HfNb2Mo [P4/mmm], sheared by +1.5% between the [001] and [100] axes by r2SCAN → lowest q = 0 optical phonon frequency ν_opt (minus sign if imaginary) 102.2 cm⁻¹
Ta2Ir [I4/mmm] by PBEsol (remark: doubtful: the cell is unstable against strain in DFT) → second-order elastic constant C11 286.5 GPa, second-order elastic constant C12 315.7 GPa, second-order elastic constant C13 199.2 GPa, second-order elastic constant C33 364.5 GPa, second-order elastic constant C44 98.06 GPa
Ba2SiS4 [P2_1/m] by r2SCAN → ε_∞ (isotropic average) 4.411, static refractive index n(0) averaged over directions 2.100
zinc-blende BeSe by r2SCAN → calculated E_gap 3.13 eV; vs measured: band gap = 4.2 eV
GePb2Si2C4Sn [P1], under uniaxial strain of -1% in the [001] direction by OFR2 → strain energy 1.149 meV atom⁻¹, stress along the uniaxial loading direction (positive for tension) -2.065 GPa
Si3GeSn2 [I-4m2] by PBEsol+SOC → mean atomic volume 25.2 Å³/atom
TaP [I4_1md], under uniaxial strain of -0.8% in the [110] direction by SG4 (remark: without LO-TO splitting) → maximum zone-center phonon frequency (no LO-TO splitting) 412 cm⁻¹; vs measured: unstrained TaP (non-centrosymmetric body-centred tetragonal (NbAs type), I41md): highest zone-centre phonon = 410.9 cm⁻¹ (single crystal, 300 K, polarized micro-Raman)
CdAl2Te4 [P4/nbm] by r2SCAN → E_f -0.38 eV per atom
CrMnCoSi [F-43m] by WC (remark: doubtful) → average DOS within approximately ±0.2 eV of the Fermi level 0.314 states/eV per atom, mean Fermi velocity ⟨v_F⟩ 1.442 10⁵ m/s, spin polarization near E_F 58.07 %, maximum spin magnetic moment on a single atom 2.384 Bohr magnetons
Hg4SSe2Te [Pmm2] by PBEsol → Hill shear modulus 13.42 GPa, modulus of elasticity (Hill average) 36.99 GPa, Hill-averaged Poisson ratio 0.378, polycrystalline longitudinal sound velocity 2.936 km/s, polycrystalline transverse sound velocity 1.300 km/s, elastic-constant Debye temperature T_D 141.7 K
Ge3S5Se [Cm] by r2SCAN+rVV10 → E_f -0.32 eV per atom
ordered Sn0.375Ge0.625 [I-42m] by LDA (VWN) → calculated E_gap 0.00 eV
BaScPt2Zn [I-4m2] by r2SCAN → ρ × λ parallel to the c axis 16.63 10⁻¹⁶ Ω m²
ordered Sn0.5Ge0.5S2 [P-42c] by PET-OMat-S (machine-learned potential) → Hill shear modulus 10.76 GPa, modulus of elasticity (Hill average) 27.81 GPa, second-order elastic constant C11 36.64 GPa, second-order elastic constant C12 8.81 GPa, second-order elastic constant C13 19.61 GPa, second-order elastic constant C33 33.19 GPa
W2V2CN3 [Cmmm] by HSE06 → E_f -0.28 eV per atom
Ba2ZnO2ClBr [I4mm] by PBEsol → orientationally averaged effective hole mass (harmonic average) 0.744 m_e, Hill shear modulus 24.39 GPa, modulus of elasticity (Hill average) 62.17 GPa, second-order elastic constant C11 97.62 GPa, second-order elastic constant C12 70.59 GPa